{"compound": "Cd₃BiI₃", "space_group": "Pm", "method": "BEEF-vdW", "remark": "doubtful: the gap is so narrow that the bands may be crossed or inverted", "computed Eg (direct) [eV]": 0.082}
{"compound": "zinc indium selenide", "space_group": "P-42m", "expt.": "ZnIn2Se4 (alloy, I-42m): smallest direct gap = 1.82 eV", "method": "GW (G0W0@r2SCAN)", "computed Eg (direct) [eV]": 2.028}
{"compound": "chalcopyrite MgSiN2", "space_group": "I-42d", "system": "+1.5% uniaxial strain along [110]", "expt.": "MgSiN2 (Pna21): smallest direct gap = 6.35 eV (film, optical transmittance)", "method": "HSE06", "computed Eg (direct) [eV]": 4.983}
{"compound": "silver tetracyanoborate", "space_group": "P-43m", "method": "RS-DDH", "computed Eg (direct) [eV]": 8.176}
{"compound": "Ba2AlTaO6", "space_group": "Fm-3m", "method": "QSGW", "computed Eg (direct) [eV]": 6.390}
{"compound": "TiGeO₄", "space_group": "P2/c", "method": "DD-PBE0", "computed Eg (direct) [eV]": 4.316}
{"compound": "PbSn₂ZnS₄", "space_group": "Cm", "system": "biaxial ε∥ = +1.5%, (100) plane", "method": "HSE06", "computed Eg (direct) [eV]": 1.854, "strain energy Es [meV/atom]": 1.637, "avg. in-plane stress (+ = tension) [GPa]": 0.679}
{"compound": "strontium peroxide", "space_group": "Cmcm", "method": "HSEsol", "computed Eg (direct) [eV]": 4.747}